Simulation summary

We ran BEEF-vdW on triclinic Ge4Zn2O4Br3Cl (P1) (pressure: 8 GPa) and found that its calculated lowest direct band-gap energy E_dir is 2.283 eV.
When orthorhombic CoAu4Cu3 (Pmmm) is calculated with DFT-HSE06 (remark: doubtful: the cell isn't fully relaxed), the formation energy from the elements is -0.1 eV/atom.
When fluorite-type AmO2 is calculated with DFT-PBEsol, the atomic volume is 13 Å³ per atom. When it is measured, the volume is 12.95 Å³/atom (diffraction).
We ran AM05 on A15 Zr3Sn (Pm-3n) and found that its formation energy from the elements is -0.4 eV/atom.
When cubic MgZrPdHg (F-43m) is calculated with WC, the atomic volume is 19 Å³ per atom.
When rhombohedral Sc2In2GaN5 (R3m) (pressure: 20 GPa) is calculated with DFT-PBEsol, the volume change is -7.983 %.
We ran r²SCAN+D4 on montroydite (HgO) and found that its atomic volume is 16 Å³ per atom. Experiment gives it a volume of 16.07 Å³/atom (diffraction).
When rhombohedral KNaBa2Br6 (R3) is calculated with DFT-HSE06, the atomic volume is 40 Å³ per atom.
We ran DFT-HSE06 on cubic CrRu3 (Pm-3m) (uniaxial [001] strain of +0.8%) and found that its calculated energy gap is 0.0 eV.
When NiAs-type NbS (pressure: 2.5 GPa) is calculated with DFT-r2SCAN, the volume change is -1.308 %.
When Ba3SeO6 (R-3) is calculated with SCAN+rVV10, the formation energy from the elements is -2.4 eV/atom.
We ran DFT-r2SCAN on Co2SiGe (Cm) (+1.6% uniaxial strain along [001]) and found that its atomic volume is 12 Å³ per atom.
We ran r²SCAN+D3(BJ) on S (P21/c) (-1.2% uniaxial strain along [001]) and found that its directionally averaged hole effective mass (harmonic mean) is 1.195 mₑ, its total energy per atom referenced to zero strain is 0.201 meV/atom and its axial stress under uniaxial loading (tensile positive) is -0.141 GPa.
When ZnO2 (Pa-3) (+3% uniaxial strain along [110]) is calculated with TASK, the calculated energy gap is 3.3 eV. In experiments on ZnO2 (Pa-3), the band gap is 4.5 eV (nanostructure, optical measurement).
When cubic Cd3In (Pm-3m) (biaxial ε∥ = +1.6%, (001) plane) is calculated with DFT-r2SCAN, the minimum optical phonon frequency ω_min at the Γ point (imaginary modes negative) is 47.31 1/cm.
When orthorhombic SrMgSi (Pnma) (uniaxial [100] strain of -1%) is calculated with DFT-HSE06, the largest Mg–ligand distance in the first coordination shell is 2.976 angstrom and the average strain perpendicular to the loading direction is 0.189 %.
We ran GW (G0W0 from r²SCAN) on triclinic C3H20Cl2N2O5Pt (P-1) (pressure: 1.5 GPa) and found that its calculated lowest direct band-gap energy E_dir is 4.695 eV.
When Pb3Mg3SSe5 (P3m1) (+4.5% shear strain between [0001] and [1-100]) is calculated with DFT-HSE06, the calculated lowest direct band-gap energy E_dir is 1.397 eV, the total energy per atom referenced to zero strain is 6.289 meV/atom and the tangential stress is 1.856 GPa.
When RuCoAg2Al6 (P3m1) is calculated with SevenNet-0 (machine-learned potential) (remark: without LO-TO splitting), the highest-frequency Γ mode without LO–TO splitting is 347 1/cm.
When monoclinic CuFeO2 (C2/m) is calculated with MS2, the maximum site-projected spin moment is 0.926 μ_B. When CuFeO2 (C2/m) is measured, the ordered moment is 4.17 μB (for Fe, 4 K, neutron powder diffraction).
We ran PET-OMat-S (machine-learned potential) on trigonal CoV3Ge2 (P3m1) (remark: without LO-TO splitting) and found that its highest-frequency Γ mode without LO–TO splitting is 315 1/cm.
We ran DFT-PBEsol on orthorhombic Sc2HfNiCu2Al3 (Ima2) and found that its density of states within about 0.4 eV of the Fermi energy is 0.526 states/eV per atom and its ΔE relative to the Amm2 configuration is -3.485 meV/atom.
We ran PET-OMat-S (machine-learned potential) on AlNb2Mo (P4/mmm) and found that its arithmetic mean of the Voigt and Reuss shear moduli is 53.95 GPa, its modulus of elasticity (Hill average) is 145.6 GPa, its energy relative to the Immm phase is -28.11 meV/atom, its νH is 0.350, its polycrystalline longitudinal elastic wave velocity vl is 5.570 km s⁻¹ and its polycrystalline transverse sound velocity is 2.679 km s⁻¹.
When monoclinic HfZr2PdNi3P4 (Pm) is calculated with BEEF-vdW, the density of states within about 0.4 eV of the Fermi energy is 0.337 states/eV per atom.
We ran DFT-r2SCAN on orthorhombic CaLaCu2Si4 (Amm2) and found that its crystal density is 4.781 g/cm^3, its mean NN distance is 2.564 angstrom, its a is 4.016 angstrom, its lattice parameter b is 4.212 angstrom, its unit-cell edge length c is 17.18 angstrom and its average nearest-neighbor distance at the 5-coordinate Cu site is 2.413 angstrom.
We ran r²SCAN+D3(BJ) on C7H9NO2S (P1) and found that its calculated energy gap is 4.3 eV.
When SrZrIrAl (F-43m) is calculated with rSCAN, the formation energy from the elements is -0.2 eV/atom.
We ran rev-vdW-DF2 on PdNb2Se6 (C2/m) and found that its formation energy from the elements is -0.6 eV/atom.
When rhombohedral As10Te3 (R-3m) (pressure: 6 GPa) is calculated with r²SCAN+D3(BJ), the atomic volume is 21 Å³ per atom.
We ran PET-OMAD-S (machine-learned potential) on AuPbAs (P213) and found that its formation energy from the elements is 0.0 eV/atom.
When cubic NbMnNiAl (F-43m) is calculated with DFT-HSE06 (remark: doubtful: a missing or small moment may come from starting with too little spin, or none; without LO-TO splitting), the highest-frequency Γ mode without LO–TO splitting is 322 1/cm.
We ran DFT-r2SCAN on trigonal Ba3ScCo2O9 (P-3m1) and found that its atomic volume is 13 Å³ per atom.